First-principles data

At the GGA-PBE level, a sheet of MoSeTe (remark: doubtful) shows a valence band maximum below the vacuum level of 4.77 eV.
At the DFT-LDA level, Al3Mn in Pm-3m, no. 221 shows a computed energy band gap of 0.00 eV. Measurements on Al3Mn (phase not stated) find a band gap of 0 eV (metallic, no gap).
According to rev-vdW-DF2, LiAlO2 in P4mm has a ρ of 2.117 g/cm³, a mean distance to the closest neighbouring atom of 1.833 Å, a unit cell dimension a of 3.663 Å, a c lattice constant of 3.854 Å and a mean Al-site bond distance (CN = 4) of 1.832 Å. Experimentally, LiAlO2 (phase not stated) has a density of 2.554 g/cm³.
At the PET-OMat-S+D3(BJ) (machine-learned potential) level, ordered Ga0.75Al0.25As in Pc, no. 7 shows an atomic volume of 22.9 Å^3/atom.
According to GGA-PBEsol, B3N2P in Cm (-2.4% uniaxial strain along [010]) has an E(ε) − E(0) of 8.381 meV atom⁻¹ and a uniaxial normal stress (compression negative) of -14.90 GPa.
At the SevenNet-l3i5 (machine-learned potential) level, GaInO3 in C2/m, no. 12 shows an atomic volume of 12.0 Å^3/atom. As measured, GaInO3 (P63/mmc) has a volume of 11.42 Å³/atom (diffraction).
At the r2SCAN+D3(BJ) level, WZ indium(III) arsenide shows an atomic volume of 27.9 Å^3/atom. When InAs (F-43m) is measured, the volume is 27.79 Å³/atom (diffraction).
According to GGA-PBEsol, sodium tetrafluoroaurate(III) in I4/mcm, no. 140 has a computed energy band gap of 1.93 eV.
At the LAK level, SnGeSb2Te5 in Cm (+2% uniaxial strain along [001]) shows a computed energy band gap of 0.00 eV.
At the GGA-PBEsol level, Pb2Si6CGe7 in P3m1, no. 156 (1 GPa) shows a unit cell dimension a of 3.886 Å, a c lattice constant of 26.36 Å, a ρ of 5.314 g/cm³, a mean distance to the closest neighbouring atom of 2.342 Å, a minimum first-shell coordination distance d_min of C of 1.897 Å and a maximum distance from C to its first-shell neighbors of 1.897 Å.
At the GGA-PBE level, a sheet of SnTiSe4 (ε_biax = +1.5% in plane) shows a mean distance to the closest neighbouring atom of 2.626 Å, a distance between the outermost atomic planes of 3.115 Å, a minimum first-shell coordination distance d_min of Sn of 2.736 Å and a maximum distance from Sn to its first-shell neighbors of 2.796 Å.
According to GGA-PBE, GaInNAs in R3m, no. 160 ((0001) in-plane biaxial strain of -1.2%) has a unit cell dimension a of 3.669 Å, a c lattice constant of 20.06 Å, a ρ of 5.827 g/cm³, a mean distance to the closest neighbouring atom of 2.271 Å, a minimum first-shell coordination distance d_min of As of 2.553 Å and a maximum distance from As to its first-shell neighbors of 2.577 Å.
At the r2SCAN meta-GGA level, CuPt-ordered InP0.5As0.5 ((10-10) in-plane biaxial strain of +1.5%) shows an out-of-plane strain ε⊥ for the (10-10) orientation of -1.069 %.
At the GGA-PBE level, cubic cadmium(II) selenide in F-43m, no. 216 (remark: without LO-TO splitting) shows a highest-frequency Γ mode without LO–TO splitting of 156 1/cm. In experiments on it, the zone-centre TO phonon is 169 cm⁻¹ (zincblende, 300 K).
At the GGA-PBEsol level, Ni2Co2Zr3Sr3 in Cm, no. 8 shows an electronic density of states near the Fermi level (within about 0.2 eV) of 0.984 states/eV per atom.
At the GGA-PBE level, ordered MgSn0.5Ge0.5O3 in R3, no. 146 (ε_[11-20] = -1%, uniaxial) (remark: doubtful) shows a harmonic mean of the directional hole effective masses of 1.877 m_e.